ε-Ag3Sn (Pmmn), +2.4% biaxial strain in the (001) plane; MACE-MPA-0 (machine-learned potential); volume: 19.9 Å³ per atom [measured: unstrained Ag3Sn (Pmmn): volume 18.49 Å³/atom (diffraction)]
Nb3Mo3C2N4 (P-3m1); DFT (PBE); density of states within about 0.4 eV of the Fermi level: 0.461 states/eV per atom
magnesium scandium germanide (MgScGe2) (Amm2), (001) plane strained biaxially by +1.6%; PET-OMAD-S (machine-learned potential); energy relative to the unstrained cell: 4.820 meV/atom; mean in-plane stress, positive in tension: 2.480 GPa
nickel silicide (Ni3Si) (Pm-3m); WC (remark: doubtful); density of states within about 0.2 eV of the Fermi level: 0.452 states/eV per atom
copper manganese oxide (CuMnO2) (P-1), P = 2.5 GPa; HSE06 hybrid DFT; theoretical band gap: 2.07 eV
Ta4Co7Cu (C2/m); revPBE; volume: 13.0 Å³ per atom
IrSb3 (Im-3); DFT (PBE); density: 8.948 g/cm³; mean distance to the nearest neighbour: 2.652 Å; lattice constant a: 9.389 Å; mean distance from the Ir site to its 6 nearest neighbours: 2.652 Å [measured: density 9.35 g/cm³ (skutterudite, 298 K, X-ray density), a = 9.256 Å (skutterudite)]
Ca3ZrCAs2 (P-6m2); r2SCAN meta-GGA (remark: doubtful: so small a gap may close between the k-points); theoretical band gap: 0.07 eV
Pd-In compound PdIn (Pm-3m), (001) plane strained biaxially by +3%; DFT (PBE); lowest optical phonon at the zone centre (negative if imaginary): 117.0 cm⁻¹
SnZnS2 (R3m), -1.2% biaxial strain in the (0001) plane; rev-vdW-DF2 (remark: doubtful); lattice constant c: 23.50 Å; strain normal to the (0001) plane: 1.116 %
CuSbBr4 (P2/m); DFT-LDA; bulk modulus: 35 GPa
fluorite CeO2, (111) plane strained biaxially by +1%; DFT (PBEsol) (remark: without LO-TO splitting); highest zone-center phonon frequency: 430 cm⁻¹ [measured: unstrained CeO2 (cubic fluorite, Fm-3m): highest zone-centre phonon 464 cm⁻¹ (ceramic, 300 K, Raman scattering)]